First-principles data

Crystal & Symmetry & Case & Theory & Remark & Result & expt. \\
\hline
CuAlTe2 & P3m1 & - & PET-OMAD-S (machine-learned potential) & without LO-TO splitting & highest zone-center phonon frequency 362 cm-1 & - \\
InRbTe$_{2}$ & I4/mcm & - & PET-OMat-S (machine-learned potential) & - & formation energy -0.72 eV/atom & - \\
CsCl-type cesium iodide & Pm$\bar{3}$m & - & PBEsol & - & volume 45.7 Å³/atom & volume 47.62 Å³/atom (diffraction) \\
perovskite yttrium scandate & - & - & PBE & - & volume 12.5 Å³/atom & - \\
Al$_{3}$O$_{6}$Y & R3 & uniaxial [0001] strain of +2.4%, laterally clamped & GLLB-SC & doubtful & hole mass (harmonic mean over directions) 2.257 m_e & - \\
BaN$_{8}$Si$_{6}$ & Imm2 & shear strain of +1.8% between the [001] and [010] directions & PBEsol & - & mean electron effective mass 1.06 m_e & - \\
Al$_{6}$Pt$_{3}$Rh & P3m1 & - & PET-OMat-S (machine-learned potential) & - & elastic constant C44 72.78 GPa & - \\
GeSi2 & I-4m2 & - & PBEsol & - & theoretical band gap 0.43 eV & - \\
Al$_{2}$BaO$_{6}$Zr & P4/mmm & constrained to the BaAl$_{2}$TiO$_{6}$ lattice & SCAN & - & theoretical band gap 2.07 eV & - \\
ordered SnS$_{0.5}$Se$_{0.5}$ & - & two-dimensional crystal & LDA & - & ionization energy 4.43 eV & - \\
NbS$_{4}$W & - & two-dimensional crystal, biaxially strained in plane by +1.2% & MS2 & - & density of states within about 0.2 eV of the Fermi level 0.402 states/eV per atom & - \\
BePdF6 & R-3 & -3.6% biaxial strain in the (0001) plane & revPBE & doubtful & mean electron effective mass 3.21 m_e & - \\
anatase-type SnO2 & I41/amd & +3% uniaxial strain along [001], other dimensions held & LDA & - & mean distance to the nearest neighbour 2.058 Å; shortest distance from O to its first shell of neighbours 2.058 Å; longest distance from O to its first shell of neighbours 2.101 Å & - \\
Co$_{3}$Fe$_{2}$Ni & Pmm2 & - & MEAM (force field) & - & volume 11.3 Å³/atom & - \\
AgBr$_{2}$Cu & R3m & - & PBE & doubtful: it includes the strain energy of another functional's geometry & formation energy -0.34 eV/atom & - \\
tantala (Ta$_{2}$O$_{5}$) & Cmmm & - & r2SCAN & doubtful: it includes the strain energy of another functional's geometry & formation energy -3.10 eV/atom & Ta2O5 (phase not stated): formation enthalpy -488.8 kcal/mol (298 K, combustion calorimetry) \\
Cd4SbB3O10 & Cm & - & MACE-MPA-0 (machine-learned potential) & - & volume 12.8 Å³/atom & - \\
ordered AgCl$_{0.8}$Br$_{0.2}$ & C2/m & -1.5% (001) biaxial strain & vdW-DF-cx & - & theoretical smallest direct gap 1.208 eV & - \\
3C-SiC & F-43m & +1.5% biaxial strain in the (001) plane, other dimensions held & PBEsol+D3 & - & hole mass (harmonic mean over directions) 0.544 m_e; energy relative to the unstrained cell 7.572 meV/atom; mean in-plane stress, positive in tension 7.504 GPa & unstrained SiC (3C, F-43m): hole mass 0.45 m_e \\
WMoS2Se2 & P-6m2 & -0.5% biaxial strain in the (0001) plane & PBE+D3(BJ) & - & lattice constant a 3.198 Å; lattice constant c 12.44 Å; density 7.564 g/cm³; mean distance to the nearest neighbour 2.466 Å; shortest distance from Se to its first shell of neighbours 2.520 Å; longest distance from Se to its first shell of neighbours 2.520 Å & - \\
Be$_{4}$GaRe & F$\bar{4}$3m & - & SevenNet-l3i5 (machine-learned potential) & - & volume 10.0 Å³/atom & - \\
Cl$_{6}$Cs$_{2}$HfW & P$\bar{3}$m1 & - & PET-MAD-S 1.6 (machine-learned potential) & - & volume 27.3 Å³/atom & - \\
zinc-blende lead telluride & - & - & LDA & - & volume 45.4 Å³/atom & PbTe (Fm-3m): volume 33.61 Å³/atom (298 K, diffraction) \\
ordered In$_{0.5}$Ga$_{0.5}$Te & I222 & - & GW (G0W0 from PBE) & doubtful: the step to a band edge, which was taken from another method's bands, may not hold here & theoretical smallest direct gap 0.458 eV & - \\
MgTe & Fm-3m & - & PBEsol & - & shear modulus (Hill average) 33.16 GPa; Young's modulus (Hill average) 81.58 GPa; highest zone-centre vibration of the computed cell 274.2 cm⁻¹; Poisson's ratio (Hill average) 0.230; longitudinal speed of sound in a polycrystal 4.395 km/s; transverse speed of sound in a polycrystal 2.602 km/s & - \\
ordered CuIn$_{0.5}$Al$_{0.5}$O$_{2}$ & P$\bar{3}$m1 & +1.2% [1$\bar{1}$00] uniaxial strain & MACE-MPA-0+D3(BJ) (machine-learned potential) & - & volume 12.0 Å³/atom & - \\
wurtzite GaAs & P63mc & -1.5% biaxial strain in the (0001) plane & PET-OMAD-S (machine-learned potential) & - & volume 22.2 Å³/atom & unstrained GaAs (F-43m): volume 22.59 Å³/atom (diffraction) \\
HfMoSeTe$_{3}$ & P3m1 & - & r²SCAN+rVV10 & - & density of states within about 0.2 eV of the Fermi level 0.215 states/eV per atom & - \\
silver antimony sulfide (AgSbS$_{2}$) & Pmmm & - & PBEsol & - & density of states within about 0.2 eV of the Fermi level 0.513 states/eV per atom; mean Fermi velocity 5.486 10⁵ m/s & - \\
thorium monosilicide (ThSi) & P6$_{3}$/mmc & wurtzite input cell & optB88-vdW & doubtful: it includes the strain energy of another functional's geometry & energy relative to the Pnma structure 468.6 meV/atom & - \\
nickel (Ni) & - & (111)-layered antiferromagnetic order & PBE & doubtful: the average over energy may be far from the value at the Fermi level itself, and can even change the other way & density of states within about 0.4 eV of the Fermi level 2.096 states/eV per atom & - \\
tetragonal strontium magnesium molybdate & - & +1.2% [100] uniaxial strain & PBEsol & - & volume 12.2 Å³/atom & unstrained Sr2MgMoO6 (P-1): volume 12.29 Å³/atom (diffraction) \\